When CaMgAg4Si2S8 in No. 38 is calculated with PBEsol, the CBM effective mass is 0.24 mₑ.

When CN in No. 186 is calculated with vdW-DF-cx (remark: doubtful: it includes the strain energy of another functional's geometry), the total energy with respect to the Pnnm structure is 1563 meV per atom.

We ran B3PW91 on CaFeOTe in No. 11 (+2% biaxial strain in the (001) plane) and found that its theoretical VBM–CBM gap is 2.82 eV.

We ran r2SCAN on BaPbTa2O6 in No. 123 (-1% biaxial strain in the (001) plane) and found that its electronic density of states near the Fermi level (within about 0.2 eV) is 0.327 states/eV per atom, its ΔE vs. the undeformed cell is 3.761 meV per atom and its average of the two in-plane principal stresses (tension taken as positive) is -4.422 GPa.

When MgYPd4SnPb in No. 12 (at 5 GPa) is calculated with r2SCAN, the unit cell dimension a is 15.50 Å, the b-axis lattice constant is 4.629 Å, the unit cell dimension c is 8.068 Å, the density ρ is 10.07 g/cm³, the average nearest-neighbor distance ⟨dNN⟩ is 2.748 Å and the shortest bond length from Pd to its first coordination sphere is 2.628 Å.

When TlTaO4 in No. 13 is calculated with vdW-DF3-opt2, the atomic volume is 13.0 Å³/atom.

We ran optB88-vdW on C6H14O5 in C2 (at 3 GPa) and found that its directionally averaged hole effective mass (harmonic mean) is 2.154 mₑ.

We ran HSE06 on Tl2LiGaF6 in Fm-3m and found that its theoretical VBM–CBM gap is 5.46 eV.

We ran HSE06@PBE on HfSi2O6 in C222 (at 5 GPa) and found that its theoretical VBM–CBM gap is 6.79 eV.

We ran HSE06 on Ga2SiGeO6 in No. 157 (remark: doubtful) and found that its directionally averaged hole effective mass (harmonic mean) is 0.946 mₑ.

When Rb3Cl2Br in No. 164 (on the lattice of K3Cl2Br) is calculated with GW (G₀W₀@PBE), the theoretical VBM–CBM gap is 7.56 eV.

When PdSn3 in No. 64 (+3% biaxial strain in the (100) plane) is calculated with r2SCAN, the atomic volume is 23.8 Å³/atom. In experiments on unstrained PdSn3 (Cmce), the volume is 22.45 Å³/atom (diffraction).

We ran r2SCAN on TaRu5Al4 in No. 123 and found that its atomic volume is 13.9 Å³/atom.

When Ru3Co2Si5 in No. 166 is calculated with PET-OMat-S (machine-learned potential), the atomic volume is 12.1 Å³/atom.

We ran MACE-MPA-0 (machine-learned potential) on Nb4Ag3Au5 in No. 107 and found that its atomic volume is 17.9 Å³/atom.

When β-lithium phosphate (-3% uniaxial strain along [100], other dimensions held) is calculated with PBEsol, the ΔE vs. the undeformed cell is 4.367 meV per atom and the axial stress under uniaxial loading (tensile positive) is -4.243 GPa.